1. tetragonal Y₂MnNiPb₂ [P4̄m2]: RPBE magnetic moment 0.78 μB/atom
2. cubic BaTiO₃: PBE mean atomic volume 13.1 A^3/atom [measured: volume = 13.61 Å³/atom (diffraction)]
3. cubic perovskite CsGeI₃: LDA hole conductivity effective mass (directional harmonic mean) 0.054 mₑ
4. monoclinic ordered Sn₁.₅Ge₀.₅C [Pm]: r2SCAN+rVV10 density of electronic states g(E) within roughly 0.4 eV on either side of the Fermi level 0.088 states/eV per atom
5. monoclinic Y₂C₂N₄O [C2/c], +0.5% biaxial strain in the (001) plane: PBE first-shell C bond distance (max.) 1.240 Å, ε_zz (z normal to the (001) plane) -0.350 %
6. hexagonal HfRhGe [P6̄2m], -3% biaxial strain in the (10-10) plane: PBEsol calculated band gap E_g 0.00 eV
7. tetragonal ordered PbHf₀.₅Ti₀.₅O₃ [I4mm]: HSEsol calculated lowest direct bandgap 3.692 eV
8. AlBNP [P-6m2]: PET-MAD-S 1.6+D3(BJ) (machine-learned potential) mean atomic volume 14.8 A^3/atom
9. orthorhombic KInSTe [Pmm2]: PET-OMAD-S (machine-learned potential) mean atomic volume 35.9 A^3/atom
10. CsMnI3 [P63/mmc]: PW91+U mean atomic volume 43.4 A^3/atom [measured: volume = 40.42 Å³/atom (diffraction)]
11. trigonal NaCaLaBr₆ [P312]: PBE (remark: without LO-TO splitting) ω_max(Γ) 165 1/cm
12. Co2PtNi [C2/m]: MACE-MPA-0 (machine-learned potential) compression modulus 216 GPa